{"formula": "ordered Sc0.8Al0.2N (1 1 0) surface", "sg": "I4/mmm, #139", "case": "film thickness 8.9 Å", "xc": "DFT (LDA)", "CBM depth below vacuum [eV]": 3.35}
{"formula": "BiO2TeY (1 0 0) surface", "sg": "I4mm, #107", "case": "film thickness 3.9 Å", "xc": "DFT (LDA)", "CBM depth below vacuum [eV]": 3.07}
{"formula": "ordered AlTe0.5Se0.5", "sg": "R3m, #160", "case": "2D form, layer number N = 1", "xc": "PBE+D3(BJ)", "remark": "doubtful", "CBM depth below vacuum [eV]": 3.77}
{"formula": "ordered Sn0.5Si0.5O2 (0 1 0) surface", "sg": "Cmmm, #65", "case": "film thickness 6.4 Å", "xc": "PBE0@PBE", "CBM depth below vacuum [eV]": 5.17}
{"formula": "cesium lutetium sulfide (CsLuS2)", "sg": "P6_3/mmc, #194", "case": "(11-20) surface, film thickness 5.9 Å", "xc": "PBEsol+D3", "CBM depth below vacuum [eV]": 1.73}
{"formula": "GeSb2Se2Te2", "sg": "R3m, #160", "case": "2D form, layer number N = 1", "xc": "DFT (LDA)", "remark": "doubtful", "CBM depth below vacuum [eV]": 5.28}
{"formula": "hafnium oxide (HfO2)", "sg": "P4_2/nmc, #137", "case": "(1 0 0) surface, film thickness 8.9 Å", "xc": "DFT-r2SCAN", "CBM depth below vacuum [eV]": 1.57, "experimental value": "HfO2 (phase not stated): electron affinity 2.5 eV"}
{"formula": "PtSeTe (11-20) surface", "sg": "P3m1, #156", "case": "film thickness 3.9 Å", "xc": "DFT (LDA)", "CBM depth below vacuum [eV]": 4.45}
{"formula": "lithium indium sulfide (LiInS2)", "case": "(11-20)-oriented film, roughly 8 angstroms thick, using the ordered phase's crystallographic axes, outermost sulfur atoms replaced by oxygen", "xc": "DFT-PBEsol", "CBM depth below vacuum [eV]": 3.40}
{"formula": "BiSbSe3", "sg": "R3m, #160", "case": "2D form, 3 layers thick", "xc": "PBE+D3(BJ)", "remark": "doubtful", "CBM depth below vacuum [eV]": 4.99}
{"formula": "AsCd2Cl (11-20) surface", "sg": "P3m1, #156", "case": "film thickness 9.0 Å", "xc": "RPBE", "CBM depth below vacuum [eV]": 4.15}
{"formula": "gallium sulfide (GaS)", "sg": "R3m, #160", "case": "2D form, 2 layers thick", "xc": "PBE+D3(BJ)", "CBM depth below vacuum [eV]": 3.89}
{"formula": "Al2PAs", "sg": "P3m1", "case": "(11-20) surface, 9.8 Å film", "xc": "DFT (LDA)", "CBM depth below vacuum [eV]": 4.14}
{"formula": "PbSe", "case": "(001) film, about 9 Å thick, with Mg for the outermost Pb", "xc": "DFT-PBEsol", "CBM depth below vacuum [eV]": 4.74}
{"formula": "ReSSe3V", "case": "2D form", "xc": "DFT-PBE", "remark": "doubtful", "CBM depth below vacuum [eV]": 4.09}
{"formula": "Bi2Te3", "sg": "R-3m", "case": "sheet, 1 layer", "xc": "HSE06@PBE", "CBM depth below vacuum [eV]": 4.11, "experimental value": "Bi2Te3 (R-3m): electron affinity 5.2 eV"}
{"formula": "ordered Mg0.6Cd0.4O (0 1 0) surface", "sg": "Immm, #71", "case": "film thickness 4.4 Å", "xc": "DFT-PBEsol", "CBM depth below vacuum [eV]": 3.46}
{"formula": "CaF2", "case": "(111) film, about 13 Å thick", "xc": "HSE06@PBE", "CBM depth below vacuum [eV]": 1.19}
{"formula": "gamma-F2Sn (0 0 1) surface", "sg": "P4_12_12, #92", "case": "film thickness 12.4 Å", "xc": "DFT-PBEsol", "CBM depth below vacuum [eV]": 2.31}
{"formula": "ordered Na0.75Li0.25S (11-20) surface", "sg": "P-6m2, #187", "case": "film thickness 4.3 Å", "xc": "DFT-PBEsol", "CBM depth below vacuum [eV]": 2.26}
{"formula": "ordered InSe0.5S0.5", "sg": "Pm, #6", "case": "2D form, layer number N = 1", "xc": "r2SCAN+rVV10", "CBM depth below vacuum [eV]": 4.27}
{"formula": "rock-salt SeSn (0 0 1) surface", "sg": "Fm-3m, #225", "case": "film thickness 12.0 Å", "xc": "DFT-PBE", "CBM depth below vacuum [eV]": 3.44, "experimental value": "SeSn (orthorhombic (GeS-type, Pnma)): electron affinity 4.03 eV ((100) face, photoemission plus optical absorption)"}
{"formula": "MoSSe", "case": "sheet, under +1% of biaxial strain in its plane", "xc": "DFT-r2SCAN", "remark": "doubtful", "CBM depth below vacuum [eV]": 3.78}
{"formula": "sinoite (N2OSi2)", "case": "(0 1 0) surface, film thickness 8.3 Å", "xc": "DFT-PBEsol", "CBM depth below vacuum [eV]": 3.57}
{"formula": "ordered In0.5Ga0.5Sb (11-20) surface", "sg": "P3m1, #156", "case": "film thickness 6.8 Å", "xc": "SCAN", "CBM depth below vacuum [eV]": 4.43}
{"formula": "As4Br3P3", "case": "2D form", "xc": "DFT-HSE06", "remark": "doubtful", "CBM depth below vacuum [eV]": 4.32}
{"formula": "chalcopyrite As2CdSn (1 1 0) surface", "sg": "I-42d, #122", "case": "film thickness 6.5 Å", "xc": "DFT-PBE", "CBM depth below vacuum [eV]": 4.66, "experimental value": "As2CdSn (I-42d): electron affinity 4.9 eV"}
{"formula": "beta-Ge3N4 (0001) surface", "case": "film thickness 4.7 Å", "xc": "PBE0@PBE", "CBM depth below vacuum [eV]": 5.24}
{"formula": "ordered In0.4Ga0.6As0.8Sb0.2 (11-20) surface", "sg": "R3m, #160", "case": "film thickness 6.3 Å", "xc": "DFT (LDA)", "CBM depth below vacuum [eV]": 4.69}
{"formula": "MgZn3O4", "sg": "Amm2", "case": "(010) surface, 11.9 Å film", "xc": "HSE06@PBE", "remark": "doubtful: the k-points may have missed a band edge, or a crossing of bands", "CBM depth below vacuum [eV]": 6.10}
{"formula": "Al2As2GaP (11-20) surface", "sg": "P3m1, #156", "case": "film thickness 4.0 Å", "xc": "DFT-r2SCAN", "CBM depth below vacuum [eV]": 3.61}
{"formula": "rock-salt BrNa (1 1 0) surface", "case": "film thickness 8.5 Å", "xc": "SCAN", "CBM depth below vacuum [eV]": 2.00, "experimental value": "BrNa (Fm-3m): electron affinity 0.4 eV (experimental parameter quoted from the review by Poole et al.)"}